Simulation summary

According to GGA-PBE, NiAs2 (Fm-3m) (+0.5% uniaxial strain along [110]) has a lowest Γ-point phonon frequency excluding acoustic modes (imaginary reported as negative) of 152.9 cm^-1.
At the PET-OMAD-S+D3(BJ) (machine-learned potential) level, As₂Be₂Ca (No. 164) (+2% axial strain along [0001] at fixed cross-section) (remark: without LO-TO splitting) shows a highest-frequency Γ mode without LO–TO splitting of 470 cm^-1.
At the PBE+D3 level, Ge₃N₄ (No. 159) (remark: doubtful) shows a mh* (harmonic average over directions) of 1.381 m0.
At the GGA-PBE level, HfO₄Ti (No. 65) shows an atomic volume of 11.7 Å^3/atom.
At the GGA-PBE level, Y2In3BP6 (Cm) shows an atomic volume of 24.1 Å^3/atom.
According to GLLB-SC, wurtzite GaP (P63mc) (+3% biaxial strain in the (0001) plane, other dimensions held) has a calculated energy band gap of 1.59 eV. As measured, GaP (wurtzite, P63mc) has a band gap of 2.13 eV (nanostructure, 4 K).
According to GGA-PBEsol, N₃Nb₂Zr (No. 10) has an atomic volume of 10.9 Å^3/atom.
At the GGA-PBE level, GeNb₃O₈ (No. 123) shows a formation energy from the elements of -2.16 eV atom⁻¹.
According to GGA-PBEsol, wurtzite CdTe (P63mc) (-0.8% biaxial strain in the (0001) plane) (remark: without LO-TO splitting) has a highest-frequency Γ mode without LO–TO splitting of 146 cm^-1. Experimentally, unstrained CdTe (F-43m) has a highest zone-centre phonon of 141 cm⁻¹ (Raman scattering).
According to GGA-PBE, Sn2Ge2SeTe3 (Cm) (-0.8% uniaxial strain along [001]) has a strain energy per atom of 0.192 meV atom⁻¹ and a uniaxial normal stress (compression negative) of -0.256 GPa.
According to GGA-PBEsol, LiCuBr2 (Pmn21) has an ε(0) of 5.8.
According to GGA-PBEsol, C₇Mo₆W (No. 187) (6 GPa) has a relative volume variation of -1.540 %.
According to PET-OMAD-S (machine-learned potential), anatase-type O₂Sn has a G_Hill of 44.65 GPa, a Young's modulus (Voigt–Reuss–Hill average) of 121.9 GPa, a second-order elastic constant C11 of 286.9 GPa, a second-order elastic constant C12 of 72.41 GPa, a second-order elastic constant C13 of 113.8 GPa and a second-order elastic constant C33 of 195.3 GPa. In the lab, O2Sn (P42/mnm) shows a shear modulus of 101.8 GPa (single crystal, average of measured elastic constants) and a Young's modulus of 263 GPa (298 K).
At the GGA-PBEsol level, C₂HfSi (No. 186) shows a calculated direct band gap of 1.042 eV.
At the revPBE level, stage-1 C₈Rb (uniaxially strained by -1.2% along [010]) (remark: doubtful) shows a N(E) within ~0.4 eV of EF of 0.180 states/eV per atom.
According to PET-OMat-S (machine-learned potential), Nb2CSi (Pmmn) (remark: without LO-TO splitting) has a highest-frequency Γ mode without LO–TO splitting of 684 cm^-1.
At the HSE level, rock-salt CsI shows a calculated energy band gap of 4.98 eV. Experimentally, CsI (Pm-3m) has a band gap of 6.2 eV.
At the GGA-PBEsol level, CoOSrTe (No. 63) shows a N(E) within ~0.2 eV of EF of 0.565 states/eV per atom and a maximum local spin moment of 0.673 μ_B.
According to HSEsol, Ge₂Se₃Sn₄Te₃ (No. 156) (sheared by +2.25% between the [0001] and [11-20] axes) (remark: doubtful: the gap is so narrow that the bands may be crossed or inverted) has a calculated energy band gap of 0.11 eV.
At the GGA-PBE level, Ba₂FeO₆V (No. 25) (ε_biax = -4.5% in the (100) plane) shows a N(E) within ~0.2 eV of EF of 0.253 states/eV per atom, a spin polarisation of the electronic states near the Fermi level of -29.92 % and a maximum local spin moment of 2.967 μ_B.
According to GGA-PBE, Ge₄N₈SiSn (No. 12) (ε_biax = +1.2% in the (010) plane) has a calculated direct band gap of 0.943 eV.
According to GGA-PBE, L12 MnZn3 (Pm-3m) (remark: not the ground state) has a net magnetic moment μ of 0.65 μB per atom.
According to PET-OMat-S (machine-learned potential), AlGaO₈Ru₄ (No. 216) has an atomic volume of 11.0 Å^3/atom.
According to r2SCAN0, La2Zr2O7 (Fd-3m) has a calculated energy band gap of 6.71 eV.